| compound | symmetry | case | method | remark | result | measured |
|---|---|---|---|---|---|---|
| NbW2MoS8 | Pmm2 | +2% biaxial strain in the (010) plane | PBE+D3(BJ) | - | density of states within about 0.4 eV of the Fermi energy 0.223 states/eV per atom; strain energy 11.60 meV/atom; ⟨σ_∥⟩ (tension positive) 5.172 GPa | - |
| ZrTa2W3C6 | Cm | +1.6% uniaxial strain along [010], other dimensions held | GGA-PBE | - | density of states within about 0.4 eV of the Fermi energy 0.382 states/eV per atom; strain energy 4.654 meV/atom; uniaxial stress σ (positive in tension) 8.597 GPa | - |
| EuOs4Sb12 | Im-3 | +1% uniaxial strain along [111] | GGA-PBE | doubtful | density of states within about 0.4 eV of the Fermi energy 0.567 states/eV per atom; degree of spin polarisation around E_F 27.69 % | - |
| ordered FeSn0.5Si0.5 | P-6m2 | at 6 GPa | GGA-PBEsol | - | density of states within about 0.4 eV of the Fermi energy 0.894 states/eV per atom; degree of spin polarisation around E_F -59.55 %; max. atomic spin moment m_s 1.114 Bohr magnetons | - |
| SbB5N6 | P3m1 | - | GFN1-xTB (tight binding) | - | density of states within about 0.4 eV of the Fermi energy 0.232 states/eV per atom | - |
| HfTiNbN3 | P-3m1 | - | optB88-vdW | - | density of states within about 0.4 eV of the Fermi energy 0.405 states/eV per atom | - |
| L10 CoPt | P4/mmm | spins alternating (110) planes | GGA-PBE | - | density of states within about 0.4 eV of the Fermi energy 2.016 states/eV per atom; max. atomic spin moment m_s 1.159 Bohr magnetons | CoPt (P4/mmm): ordered moment 1.7 μB (for Co, on a powder) |
| ordered WSe0.5Te1.5 | Pm | +1.5% uniaxial strain along [010] | r2SCAN+D3(BJ) | - | density of states within about 0.4 eV of the Fermi energy 0.221 states/eV per atom; strain energy 2.119 meV/atom; uniaxial stress σ (positive in tension) 1.754 GPa | - |